Calculations on triclinic Hf1 O8 Ti1 Zr2 [P-1] with PBEsol (remark: doubtful: it includes the strain energy of another functional's geometry) yield a mixing energy relative to HfZrO4 and TiZrO4 in the P21/c structure of 8.733 meV per atom.
With WC, we obtain for rhombohedral As1 Ga1 In1 Sb1 (11-20) [R3m] (4.3 Å film) an E_vac − E_VBM of 5.0 eV.
Experiment gives Ga4PAs3 (alloy, F-43m) a band gap of 1.72 eV (film, photoluminescence). Calculations on the (010) surface of Ga4PAs3 [Cm] (8.0 Å film) with HSE06@PBE yield a calculated lowest direct band-gap energy E_dir of 1.947 eV.
Calculations on trigonal Al1 B1 N2 (11-20) [P3m1] (7.1 Å film) with LDA yield an EA of 2.7 eV.
With HSE06@PBE, we obtain for orthorhombic ordered GaP0.5As0.5 (110) [Pmc21] (10.3 Å film) an EA of 3.6 eV.
With PBE, we obtain for GeSiO4 [P21] an E_form of -2.1 eV per atom.
With MACE-MPA-0 (machine-learned potential), we obtain for monoclinic ordered Sn0.4Ge0.6 (100) [C2/m] (6.2 Å film, hydrogen-capped) a surface energy referenced to the bulk and molecular H2 of 0.386 J/m².
Calculations on monoclinic Ge4 Se3 Sn2 Te3 [Cm] with PBE (remark: doubtful: the gap is so narrow that the bands may be inverted) yield a hole conductivity effective mass (directional harmonic mean) of 0.086 m_0.
Calculations on monoclinic ordered Hf0.5Zr0.5O2 (010) [Pc] (15.9 Å film) with PBE0@PBE yield a calculated band gap of 6.4 eV.
Calculations on orthorhombic Ti3Sn with PET-OMAD-S (machine-learned potential) yield a V/N of 17 Å^3/atom.
Calculations on the (11-20) surface of GeSi3 [R3m] (5.8 Å film, hydrogen-capped) with LDA yield a calculated band gap of 1.4 eV.
With AM05, we obtain for rutile CrO2 a density of states within about 0.4 eV of the Fermi energy of 0.340 states/eV per atom, a spin polarization P close to the Fermi level of 97.57 % and a maximum local spin moment of 2.013 μB.
Calculations on rhombohedral ordered AlP0.5As0.5 (11-20) [R3m] (9.9 Å film) with PBEsol yield an average distance from each atom to its closest neighbor of 2.368 angstrom, a z_max − z_min of the slab's atomic positions of 8.485 angstrom and a shortest interatomic distance of 2.319 angstrom.
Calculations on trigonal La1 O3 Y1 (11-20) [P3m1] (7.6 Å film) with HSE06@PBE yield a calculated lowest direct band-gap energy E_dir of 4.528 eV.
Calculations on tetragonal Co1 Hf1 Ni1 Si2 (100) [I-4m2] (3.7 Å film) with PBEsol yield a WF of 4.5 eV.
Calculations on rhombohedral Cd1 Se1 Te1 Zn1 [R3m] with r2SCAN yield an a-axis lattice constant of 4.332 angstrom, a c of 21.18 angstrom, a ρ_calc of 5.561 g/cm^3, an average distance from each atom to its closest neighbor of 2.553 angstrom and a shortest interatomic distance of 2.451 angstrom.
With r2SCAN, we obtain for orthorhombic Ba2 Hf3 O9 Sr1 [Cmmm] a m_e* of 0.48 m_0.
When GaN (P63mc) is measured, the electron affinity is 4.1 eV. Calculations on β-GaN (110) (9.5 Å film) with LDA yield an EA of 4.3 eV.
Experimentally, GdCl3 (P63/m) has a volume of 24.09 Å³/atom (diffraction). With MACE-MPA-0 (machine-learned potential), we obtain for hexagonal GdCl3 a V/N of 25 Å^3/atom.
With rev-vdW-DF2, we obtain for Te substituting for S (site 2 of 4) in NbW2SnS8 [P-6m2] (1 in 24) a density of states within about 0.4 eV of the Fermi energy of 0.255 states/eV per atom.
With PET-OMat-S (machine-learned potential), we obtain for trigonal C1 N2 Ta6 [P-31m] a V/N of 14 Å^3/atom.
When Al1 O3 Y1 (P63/mmc) is measured, the volume is 12.34 Å³/atom (diffraction). With PBE, we obtain for rhombohedral Al1 O3 Y1 [R32] a V/N of 12 Å^3/atom.
With PBEsol, we obtain for orthorhombic Ge1 O4 Ti1 (100) [Cmmm] (9.6 Å film) an EA of 6.4 eV.
With PBEsol, we obtain for the (010) surface of Ta2VC3 [C2/c] (4.6 Å film) a surface energy per unit area of 3.5 J/m².